Task: estimate the PBEsol result for Cd<sub>2</sub>O<sub>4</sub>Zr (Pbam).
Answer: static dielectric constant κ 33

Q: What does r²SCAN+D3(BJ)-ATM give for CuNaSe (Cmcm) (at 8 GPa)?
A: The static dielectric constant κ is 10.

Task: estimate the PBEsol result for GeSe<sub>5</sub>Sr<sub>4</sub> (I4).
Answer: static dielectric constant κ 29

Task: estimate the r²SCAN result for BaSnF6 (R-3m).
Answer: static dielectric constant κ 8

Q: What does LDA give for LiOSeY (R3m)?
A: The static dielectric constant κ is 14.

Task: estimate the r²SCAN result for Ba<sub>2</sub>F<sub>6</sub>Zn (P-3m1) (-1.5% uniaxial strain along [0001]).
Answer: static dielectric constant κ 13

Q: What does PBEsol give for BaSrI2Cl2 (R3m)?
A: The static dielectric constant κ is 11.

Task: estimate the PBEsol result for Ba2BeN2 (I4/mmm) (+1.5% uniaxial strain along [100]) (remark: doubtful).
Answer: static dielectric constant κ 48

Task: estimate the PBEsol result for AuCsH<sub>2</sub> (R-3m) (remark: doubtful: it relaxed to a cell whose proportions differ from the given one's by over 8%).
Answer: static dielectric constant κ 6

Q: What does PBEsol give for tetragonal perovskite HfO<sub>3</sub>Sr (remark: doubtful: two programs disagree under PBEsol)?
A: The static dielectric constant κ is 40.
In experiments on HfO3Sr (orthorhombic perovskite, Pnma), the static permittivity is 26.2 (300 K, parallel-plate capacitance).

Q: What does r²SCAN give for Li2SrSnTe2Se2 (Fmm2)?
A: The static dielectric constant κ is 12.

Q: What does PBEsol give for LuScTa2O8 (P2)?
A: The static dielectric constant κ is 22.

Task: estimate the PBEsol result for Mg<sub>3</sub>Nb<sub>2</sub>O<sub>8</sub> (R-3m).
Answer: static dielectric constant κ 9

Task: estimate the LDA result for CN<sub>2</sub>Zn (I-4m2).
Answer: static dielectric constant κ 7

Task: estimate the PBEsol result for BrI<sub>5</sub>KNa<sub>2</sub>Y (P1).
Answer: static dielectric constant κ 6

Q: What does PBEsol give for Bi<sub>2</sub>O<sub>7</sub>Si<sub>2</sub> (C2/m) (at 6 GPa)?
A: The static dielectric constant κ is 15.

Task: estimate the PBEsol result for BiCs<sub>2</sub>Li<sub>4</sub>Sb (Pmm2) (remark: doubtful).
Answer: static dielectric constant κ 12

Task: estimate the PBEsol result for BeO<sub>2</sub>Rb<sub>2</sub> (I4/mmm).
Answer: static dielectric constant κ 7

Q: What does r²SCAN give for Br<sub>3</sub>PSr<sub>3</sub> (Pm-3m)?
A: The static dielectric constant κ is 10.

Task: estimate the r²SCAN result for Na<sub>3</sub>PSSe<sub>3</sub> (R3m).
Answer: static dielectric constant κ 11

Task: estimate the r²SCAN result for GaAsO4 (C2221).
Answer: static dielectric constant κ 5

Q: What does PBEsol give for FLaS (P6<sub>3</sub>/mmc)?
A: The static dielectric constant κ is 20.

Q: What does PBEsol give for Br<sub>3</sub>Cl<sub>2</sub>In<sub>3</sub>Tl<sub>2</sub> (Cm) (remark: doubtful)?
A: The static dielectric constant κ is 27.

Q: What does r²SCAN+D3(BJ)-ATM give for O<sub>4</sub>SnSr<sub>2</sub> (Cmce)?
A: The static dielectric constant κ is 17.

Task: estimate the r²SCAN result for As<sub>2</sub>O<sub>6</sub>S (C2/c).
Answer: static dielectric constant κ 8

Q: What does PBEsol give for BaO<sub>6</sub>PtTe (P312)?
A: The static dielectric constant κ is 10.

Q: What does r²SCAN give for AsCa<sub>4</sub>P<sub>11</sub> (P1) (-2% biaxial strain in the (100) plane)?
A: The static dielectric constant κ is 17.

Task: estimate the r²SCAN result for BiLaO<sub>2</sub>Se (P2<sub>1</sub>/m) (+3% uniaxial strain along [001]).
Answer: static dielectric constant κ 33

Task: estimate the PBEsol result for BaCaS<sub>3</sub>Sr (C2/m).
Answer: static dielectric constant κ 13

Q: What does PBEsol give for BrCl<sub>5</sub>K<sub>3</sub>Lu (P1) (on the lattice of Rb3LuBrCl5)?
A: The static dielectric constant κ is 7.

Q: What does r²SCAN give for LuC<sub>3</sub>O<sub>6</sub>H<sub>3</sub> (R3m)?
A: The static dielectric constant κ is 8.

Q: What does PBEsol give for ordered Rb₀.₈K₀.₂H (R-3m, no. 166) ((0001) plane strained biaxially by -3%, remaining dimensions unchanged)?
A: The static dielectric constant κ is 8.